DFT-LDA run on WMoS2Se2 (space group Pm), sheet, 2 layers finished: conduction band minimum below the vacuum level = 4.30 eV
DFT (PBE) run on Bi₂TiWO₈ (space group C2, #5), oxygen-site nitrogen (NO) (site 4 of 4), 6.25% N doping finished: length of lattice vector a = 7.243 Å, b lattice parameter = 11.62 Å, c lattice constant = 5.128 Å, average distance from the dopant site to its nearest neighbor = 1.982 Å, change in cell volume per atom = 3.535 %
DFT (PBEsol) run on (101̄0)-oriented Pd₃PtTe₄ surface (space group P3̄m1, #164), 3.6 Å slab finished: mean nearest-neighbour (NN) spacing = 2.693 Å, slab thickness d between the centres of the outermost atoms = 1.984 Å, shortest nearest-neighbor distance = 2.688 Å
HSE06 hybrid DFT run on rock-salt SrS (space group Fm-3m), (001) surface, 12.1 Å film finished: calculated band gap = 3.55 eV; vs expt.: bulk SrS (Fm-3m): band gap 4.1 eV
PBE+D3(BJ) run on CdHfCl6 (space group R3) finished: lowest q = 0 optical phonon frequency ν_opt (minus sign if imaginary) = 40.92 cm-1
HSE03 run on SnBiSbTe₄ (space group R3m, #160) finished: calculated lowest direct band-gap energy E_dir = 0.392 eV
HSE06@PBE run on Ga₃Te₂Se (space group Cm, #8), sheet, 1L nanosheet finished: calculated band gap = 2.18 eV; vs expt.: Ga3Te2Se (alloy, C2/m): band gap 1.78 eV (nanostructure, room-temperature photoluminescence)
DFT (PBEsol) run on AlBN2 (space group Cm) finished: electron effective mass = 0.77 m_e
DFT (PBEsol) run on rock-salt HfN (space group Fm-3m), neutral N interstitial, 32-atom cell, Hf-rich finished: energy of formation = 6.94 eV
DFT (PBE) run on Hf₂ZrCN (space group R3m, #160), carbon-site boron (BC), 25% B doping finished: length of lattice vector a = 3.298 Å, c lattice constant = 23.70 Å, average nearest-neighbor distance at the 6-coordinate dopant site = 2.332 Å, change in cell volume per atom = 1.231 %
DFT-LDA run on (110)-oriented Ti₂NbN₃ surface (space group I4/mmm, #139), 8.6 Å slab (remark: doubtful: it includes the strain energy of another functional's geometry) finished: surface energy per unit area = 1.76 J m-2
r2SCAN meta-GGA run on (100)-oriented ordered Sc₀.₈Al₀.₂N surface (space group C2/m, #12), 9.0 Å slab finished: surface energy per unit area = 3.72 J m-2
DFT (PBEsol) run on beta-LiAl (space group Fd-3m), Zn substituting for Al, 12.5% Zn (remark: doubtful) finished: average DOS within approximately ±0.4 eV of the Fermi level = 0.167 states/eV per atom
MACE-MPA-0 (machine-learned potential) run on PtNiSi2 (space group Pmc21), Co substituting for Ni, 1 in 8 finished: ΔE_sub = -0.23 eV
DFT (PBE) run on (100)-oriented TaW surface (space group Cmmm, #65), 9.7 Å slab finished: WF = 4.00 eV
DFT (PBE) run on (010)-oriented NbVO₅ surface (space group Cm, #8), 3.7 Å slab finished: conduction band minimum below the vacuum level = 4.38 eV